When In2AlPSb2 [I-4m2] is calculated with rSCAN, the average volume per atom is 29.9 Å³ per atom.
We ran rVV10 on monoclinic Hg6Se5S [C2, #5] and found that its ΔHf is -0.15 eV/atom.
When orthorhombic Cd3SSeTe [Imm2, #44] is calculated with Stillinger-Weber (force field), the average volume per atom is 28.6 Å³ per atom.
We ran r2SCAN+rVV10 on rhombohedral tungsten disulfide (at a pressure of 1 GPa) and found that its average volume per atom is 17.7 Å³ per atom. As measured, WS2 (R3m) at ambient pressure has a volume of 17.74 Å³/atom (diffraction).
When tetragonal sodium zinc arsenate (NaZnAsO4) [I-4, #82] is calculated with r2SCAN0, the calculated smallest valence-to-conduction band gap at the same k-point is 6.281 eV.
When tetragonal Li5PSe [P4/mmm, #123] is calculated with HSE06 hybrid DFT (remark: doubtful), the hole effective mass mh* harmonically averaged over directions is 0.443 mₑ.
We ran DFT (PBEsol) on tetragonal AgCuPbSiTe4 [I-4, #82] (remark: doubtful) and found that its CBM effective mass is 1.02 mₑ.
When tetragonal Y2BiO2 (yttrium bismuth oxide) [I4/mmm, #139] ((100) plane strained biaxially by +2.4%, remaining dimensions unchanged) is calculated with r2SCAN meta-GGA (remark: without LO-TO splitting), the top zone-centre optical mode is 519 cm⁻¹.